Computed values

formula & space group & case & observed & functional & remark & result \\
\hline
YAlO3 & R-3c & - & YAlO3 (perovskite, Pnma): density = 5.35 g/cm³ (from unit-cell volume) & DFT (PBEsol) & - & density 5.394 g/cm³; mean distance to the nearest neighbour 1.959 Å; lattice constant a 5.265 Å; lattice constant c 12.61 Å; mean distance from the Y site to its 6 nearest neighbours 2.424 Å \\
CSi$_7$ & Cm & (001) biaxial strain, ε = -0.75% & - & DFT (PBEsol) & - & lattice constant a 12.04 Å; lattice constant b 3.600 Å; lattice constant c 6.370 Å; density 2.545 g/cm³; mean distance to the nearest neighbour 2.122 Å; shortest distance from C to its first shell of neighbours 1.904 Å \\
Sc2In3AlN6 & Cm & -3.6% biaxial strain in the (001) plane & - & MACE-MPA-0 (machine-learned potential) & - & energy relative to the unstrained cell 18.50 meV/atom; mean in-plane stress, positive in tension -3.293 GPa \\
Co4B3 & C2/c & - & - & PET-OMat-S (machine-learned potential) & - & shear modulus (Hill average) 96.31 GPa; Young's modulus (Hill average) 257.2 GPa; Poisson's ratio (Hill average) 0.335; longitudinal speed of sound in a polycrystal 7.109 km/s; transverse speed of sound in a polycrystal 3.539 km/s; elastic Debye temperature 584.6 K \\
CsRbSiBrI$_5$ & Imm2 & - & - & DFT (PBE) & - & mean electron effective mass 0.36 electron masses \\
IrCo$_2$Ni & P4/mmm & under 8 GPa pressure & - & DFT (PBE) & - & change in volume -3.330 % \\
α-BiB3O6 & C2 & - & a = 7.12, b = 4.995, c = 6.508 Å (four-circle X-ray diffraction, on the paper's own axes), density = 5.033 g/cm³ (α, single crystal) & DFT (PBE) & - & lattice constant a 6.883 Å; lattice constant b 5.580 Å; lattice constant c 6.697 Å; density 4.512 g/cm³; mean distance to the nearest neighbour 1.457 Å; β of the conventional cell 105.1 ° \\
InGaAlP$_3$ & Imm2 & - & - & GFN1-xTB (tight binding) & - & volume 23.1 Å³ per atom \\
Pb$_2$OF$_2$ & C2/m & cell parameters taken from Sn$_2$OF$_2$ & - & rev-vdW-DF2 & doubtful & hole mass (harmonic mean over directions) 0.875 m_e \\
HfVO$_4$ & I$\bar{4}$m2 & - & - & optB88-vdW & - & net magnetic moment 0.17 μB per atom \\
glaserite K$_3$NaS$_2$O$_8$ & - & - & a = 5.68, c = 7.309 Å (glaserite), density = 2.65 g/cm³ (glaserite) & DFT (r2SCAN) & - & lattice constant a 5.662 Å; lattice constant c 7.289 Å; density 2.728 g/cm³; mean distance to the nearest neighbour 1.804 Å \\
rhombohedral AgSbTe$_2$ & - & - & AgSbTe2 (Fm-3m): formation enthalpy = -44.5 kJ/mol (298 K, EMF) & DFT (PBE) & - & formation energy -0.09 eV per atom \\
ZnGeN$_2$ & R3m & (0001) biaxial strain, ε = +0.8% & unstrained ZnGeN2 (orthorhombic, Pna21): band gap = 3.3 eV & PW91 & - & calculated band gap 0.00 eV \\
Cu$_3$AgBr$_4$ & P$\bar{4}$3m & - & - & GFN1-xTB (tight binding) & - & calculated band gap 2.10 eV \\
tetragonal rutile SnO$_2$ & - & shear strain of +1.12% between the [100] and [001] directions & unstrained SnO2 (P42/mnm): electron mass = 0.3 m_e (density-of-states) & DFT (PBE) & - & mean electron effective mass 0.17 electron masses \\
PbSnSSe & Pm & -2% biaxial strain in the (001) plane & - & rev-vdW-DF2 & - & mean electron effective mass 0.24 electron masses \\